DFT-HSE06 run on Ga3PSb2 (space group I-4m2), (100) surface, 6.3 Å film (remark: doubtful: the step to a band edge, which was taken from another method's bands, may not hold here) finished: electron affinity χ = 4.4 eV
DFT-PBE run on Pb2W(11-20) surface (space group No. 180), film thickness 10.2 Å finished: E_surf = -0.4 J/m²
DFT-PBEsol run on Hg2Zn3S2Te3 (space group Cm), Cu substituting for Zn (site 1 of 3), 1 in 9 (remark: doubtful: the moment doesn't fit the electron count, so bands are partly filled on this k-mesh) finished: net spin magnetisation per cell = 0.742 μB, largest local magnetic moment (spin contribution) = 0.074 μB
DFT-r2SCAN run on AlIn2N3 (space group No. 8), Si incorporated on the N sublattice (Si_N) (site 2 of 6), with 4.17% silicon finished: lattice parameter a = 17.82 Å, cell length b = 3.383 Å, unit-cell parameter c = 5.617 Å, mean dopant-site bond length (CN = 4) = 2.390 Å, ΔV_atom/V_atom = 2.771 %
rev-vdW-DF2 run on Hf2SSe2Te (space group No. 6), sheet, 4 layers thick (remark: doubtful) finished: work function φ = 5.0 eV
DFT-PBE run on AlSb, (100) film, thickness of about 14 Å, with substitution of the outermost Sb by As (remark: doubtful) finished: electronic density of states near the Fermi level (within about 0.2 eV) = 0.418 states/eV per atom
WC run on MgZnTe2 (space group P3m1), (11-20) surface, 6.6 Å film finished: ionization potential = 5.6 eV
DFT-PBEsol run on GeSi3O8 (space group C2/m), neutral O vacancy (site 3 of 3), 36-atom cell finished: theoretical widest gap in the density of states around E_F = 3.875 eV, theoretical energy of the lowest unoccupied state relative to the highest occupied state = 3.875 eV
DFT-PBE run on NTiZr (space group No. 65), O incorporated on the N sublattice (O_N) (next to 2 Ti and 4 Zr), with 25% oxygen finished: electronic density of states near the Fermi level (within about 0.4 eV) = 0.558 states/eV per atom
DFT-PBEsol run on beta-As2BaZn2 finished: lattice parameter a = 4.082 Å, unit-cell parameter c = 13.32 Å, ρ_calc = 6.253 g/cm^3, average nearest-neighbor distance = 2.723 Å, minimum atomic pair distance r_min = 2.554 Å; vs experimental value: a = 4.12, c = 13.578 Å (powder, XRD)
SevenNet-0+D3(BJ) (machine-learned potential) run on GeMg2O6Ti (space group No. 146), neutral Mg antisite on the Ge site (Mg_Ge), 40-atom supercell, referenced to the pure elements finished: energy of formation = 1.4 eV
RPBE run on AlCoInNi (space group No. 139) finished: magnetic moment = 0.2 Bohr magnetons per atom
PW91 run on Ru, neutral O in an interstitial position (O_i), calculated in a cell of 36 atoms finished: electronic density of states near the Fermi level (within about 0.4 eV) = 0.856 states/eV per atom
DFT-PBE run on SiTi(100) surface (space group No. 65), film thickness 7.3 Å finished: work function φ = 3.9 eV
DFT-PBE run on Cu2GaInO4 (space group No. 164), Sn incorporated on the Ga sublattice (Sn_Ga), 1 of 4 replaced finished: lattice parameter a = 3.245 Å, unit-cell parameter c = 11.71 Å, mean dopant-site bond length (CN = 6) = 2.178 Å, ΔV_atom/V_atom = 3.832 %
SevenNet-l3i5 (machine-learned potential) run on Pt2Ni2GeSi (space group P3m1) finished: lowest optical phonon frequency at Γ (imaginary shown as negative) = 73.51 cm-1
DFT (LDA) run on HfZrCN (space group R3m), neutral H interstitial, 28-atom cell, from the pure elements finished: energy of formation = 1.0 eV
DFT-r2SCAN run on CdI2-type PtSe2, sheet, 1L finished: electron affinity χ = 4.4 eV
r2SCAN+rVV10 run on CuSTeZn (space group No. 160) finished: electronic density of states near the Fermi level (within about 0.2 eV) = 0.389 states/eV per atom, mean Fermi speed = 4.786 10⁵ m/s
PBE+D3(BJ) run on O5TaV (space group No. 11), sheet, 2 layers thick finished: electron affinity χ = 6.8 eV
DFT-PBEsol run on MnO6Sr2Ti (space group No. 225), neutral O vacancy defect (v_O), calculated in a cell of 40 atoms (remark: not the ground state) finished: net spin magnetisation per cell = 12 μB, largest local magnetic moment (spin contribution) = 3.176 μB
DFT-PBE run on ordered GeS0.25Te0.75 (space group No. 8), Ga incorporated on the Ge sublattice (Ga_Ge) (site 1 of 3), with 4.17% gallium finished: theoretical widest gap in the density of states around E_F = 0.264 eV, theoretical energy of the lowest unoccupied state relative to the highest occupied state = 0.000 eV
PBE+D3(BJ) run on ordered Mo0.5W0.5S2 (space group No. 8), sheet, 1L finished: m_h* (harmonic average over directions) = 0.498 mₑ
DFT-PBE run on CuNiRu(110) surface (space group No. 107), film thickness 3.7 Å finished: average nearest-neighbor distance = 2.413 Å, slab thickness between the outermost nuclei = 1.896 Å, minimum atomic pair distance r_min = 2.343 Å